- SnSiC2 (R3m), +0.8% biaxial strain in the (0001) plane: DFT-PBEsol (remark: without LO-TO splitting) highest Γ-point phonon frequency 800 cm⁻¹
- Al4AsSb3 (Cmmm), at 2 GPa: DFT-r2SCAN longest Al–neighbour distance in the first coordination sphere 3.417 Å, ΔV/V_0 -2.924 %
- PdNiAuZn (F-43m): DFT-PBEsol cell parameter a 6.029 Å, mass density 12.96 g/cm³, mean NN distance 2.611 Å
- MoNI (P-6m2), at 1.5 GPa: DFT-PBE electronic DOS in a window of about ±0.2 eV centered on the Fermi energy 0.477 states/eV per atom
- TiO2 (P3121): DFT-PBE ε_s 8.5; vs measured: TiO2 (rutile, P42/mnm): static permittivity = 173 (single crystal, along the principal crystal axis)
- K2As2SnS6 (P-3): DFT-PBEsol mass density 3.217 g/cm³, mean NN distance 2.465 Å, cell parameter a 6.668 Å, lattice parameter c 7.226 Å, average K-site bond length (7 nearest neighbors) 3.261 Å; vs measured: a = 6.717, c = 7.204 Å (single crystal, single-crystal X-ray diffraction); K2As2SnS6 (phase not stated): density = 3.18 g/cm³ (calculated from X-ray cell)
- PbAl2HfO6 (Imm2), -2% biaxial strain in the (010) plane: MACE-MPA-0 (machine-learned potential) strain energy per atom 8.211 meV atom⁻¹, half-trace of the in-plane stress tensor (compression negative) -6.060 GPa
- MgSnO2 (Imma), -3.6% uniaxial strain along [010]: PBE+D3(BJ) strain energy per atom 14.69 meV atom⁻¹, uniaxial stress (tension positive) -7.893 GPa
- LiBi6Se8 (R-3): revPBE (remark: doubtful: it includes the strain energy of another functional's geometry) formation energy per atom -0.24 eV atom⁻¹
- Cd4SSeTe2 (Pm), -1.5% biaxial strain in the (001) plane: DFT-r2SCAN theoretical E_gap 0.57 eV
- Ca2TiSiO6 (P4/mmm), -0.75% uniaxial strain along [001]: MACE-MPA-0 (machine-learned potential) strain energy per atom 0.487 meV atom⁻¹, uniaxial stress (tension positive) -2.016 GPa
- Na3BrI2 (P-3m1): WC hole effective mass m_h* harmonically averaged over directions 0.820 mₑ
- Fe9Pt2Co (P4/mmm): PET-OMat-S (machine-learned potential) lowest ω_opt(Γ) (< 0 if imaginary) 90.92 cm⁻¹
- CaZrO2F2 (R3m): DFT-PBEsol formation energy per atom -3.62 eV atom⁻¹
- GeSi2 (C2/m), +3% biaxial strain in the (001) plane: Tersoff (force field) lowest ω_opt(Γ) (< 0 if imaginary) 149.5 cm⁻¹
- SrAl2ZrO6 (Imm2): rigid-ion Morse (force field) volume per atom 10.5 A^3/atom
- hcp Ir (P63/mmc): DFT-PBE compression modulus 348 GPa; vs measured: Ir (fcc, Fm-3m): bulk modulus = 355 GPa (300 K)
- Ni3Bi2PtO8 (P-1): PBE+U maximum atom-resolved spin moment 1.760 μ_B
- ScCu2GaO4 (C2/m): DFT-PBEsol electron effective mass m* 0.48 mₑ
- NaLaZr2O6 (Imm2): DFT-PBE longest La–neighbour distance in the first coordination sphere 2.468 Å
- Fe2CoPt (Immm): EAM (force field) Voigt–Reuss–Hill shear modulus 86.54 GPa, E_VRH 232.5 GPa, Poisson's ratio from the Hill-averaged bulk and shear moduli 0.343, longitudinal sound speed in the polycrystalline material 5.247 km/s, polycrystalline transverse sound velocity 2.563 km/s, Debye temperature derived from elastic moduli 379.5 K
- SnGeSi2O8 (Immm): DFT-PBE volume per atom 9.5 A^3/atom
- 4H-SiC (P63mc): PW91 volume per atom 10.5 A^3/atom; vs measured: SiC (24-layer polytype, R3m): volume = 10.37 Å³/atom (diffraction)
- AsSbSeTe2 (P21/m): DFT (LDA) volume per atom 27.5 A^3/atom
- hexagonal close-packed Re: rSCAN electronic DOS in a window of about ±0.2 eV centered on the Fermi energy 0.809 states/eV per atom, mean Fermi speed 5.690 10⁵ m/s
- Mo2S3Se (P3m1), -1.5% uniaxial strain along [1-100]: rev-vdW-DF2 strain energy per atom 2.616 meV atom⁻¹, uniaxial stress (tension positive) -3.020 GPa
- Pb2TiMoO6 (I4/m): DFT-PBEsol volume per atom 12.3 A^3/atom
- PbSi2 (P3m1): SCAN electronic DOS in a window of about ±0.4 eV centered on the Fermi energy 0.226 states/eV per atom
- ZrSi2O6 (C222), +4.5% biaxial strain in the (010) plane: DFT-PBE volume per atom 18.0 A^3/atom
- YZr3 (Pm-3m): DFT (LDA) mean Fermi speed 3.598 10⁵ m/s
- MnCoAsCl (P3m1), at 4 GPa: DFT-PBEsol volume per atom 14.1 A^3/atom
- ScBN2 (R3m), on the lattice of InBN2: PET-MAD-S 1.6 (machine-learned potential) lowest ω_opt(Γ) (< 0 if imaginary) -124.7 cm⁻¹